Task: estimate the hybrid DFT (HSE06) result for CuAlO2 in I-4m2.
Answer: calculated electronic band gap 3.02 eV

Task: estimate the DFT (r2SCAN) result for monoclinic ScWB4 in P2/m.
Answer: crystal density 7.61 g/cc, decomposition energy (negative if stable) 120 meV atom⁻¹, cohesive energy of the solid 6.72 eV atom⁻¹ and total DOS at the Fermi energy 0.05 per eV per atom

Q: What does r²SCAN, quasi-harmonic to first order give for trigonal MgAs2O6 in P-31m?
A: The direction-averaged linear expansion coefficient αL(300 K) computed with the r2SCAN functional is 8.3 ×10⁻⁶ K⁻¹, the r2SCAN average linear TEC in the range 300–1000 K is 10.2 ×10⁻⁶ K⁻¹, the r2SCAN-calculated mean Grüneisen constant at 300 K is 1.19 and the r2SCAN thermal pressure coefficient at 300 K is 3.33 MPa/K.

Task: estimate the r²SCAN+rVV10 result for CdGeAs2 in Pna21.
Answer: average volume per atom 24.9 Å³ per atom

Q: What does DFT (r2SCAN) give for the (010) surface of Ba2Ni2Cu in Cmce (no spin)?
A: The work function is 2.24 eV.

Task: estimate the hybrid DFT (HSE06) result for trigonal CaMg2Bi2 in P-3m1 (temperature: 300).
Answer: phonon thermal conductivity along c at 300 K from Boltzmann transport calculations with the HSE06 hybrid functional 4.62 W m⁻¹ K⁻¹
Experimentally, it has a thermal conductivity of 2.91 W/(m K) (polycrystal, 295 K, less the electrons' part, measured total less Wiedemann-Franz electronic part).

Task: estimate the r²SCAN+rVV10 result for monoclinic K23Bi9O24 in Cm.
Answer: shear modulus 17 GPa and E 43 GPa

Q: What does DFT (r2SCAN) give for monoclinic CsRbHfWB2O9 in C2?
A: The net magnetic moment μ is 0.00 μB/atom.

Task: estimate the DFT (r2SCAN) result for cubic LiPtIn2 in Fm-3m.
Answer: crystal density 10.24 g/cc, decomposition energy (negative if stable) 21 meV atom⁻¹, cohesive energy of the solid 3.61 eV atom⁻¹ and total DOS at the Fermi energy 0.23 per eV per atom

Q: What does r²SCAN+U give for Ca2AgNi2V2O8(AsO4) in I41/acd?
A: The shear modulus is 54 GPa and the E is 141 GPa.

Task: estimate the DFT (r2SCAN) result for monoclinic RuN3F2 in C2/m.
Answer: ε∞ (r2SCAN) 3.57

Q: What does r²SCAN+rVV10 give for monoclinic Sr(IO3)2 in P21?
A: The net magnetic moment μ is 0.00 μB/atom.

Task: estimate the r²SCAN+U result for orthorhombic MgV3O7 in Pmmn.
Answer: bulk modulus B0 86 GPa

Q: What does HSE06+D3 give for rhombohedral (S6)(As4O6) in R-3m?
A: The calculated smallest valence-to-conduction band separation at the same k-point is 3.25 eV, the crystal density is 3.21 g/cc and the decomposition energy (negative if stable) is 40 meV atom⁻¹.

Q: What does r²SCAN+rVV10 give for monoclinic ordered Ge0.5Si0.5F3(001) surface in C2/c?
A: The surface energy is 0.37 J m⁻².

Task: estimate the hybrid DFT (HSE06) result for monoclinic Tb3O4F in C2/m (remark: 4f levels left out).
Answer: calculated electronic band gap 5.70 eV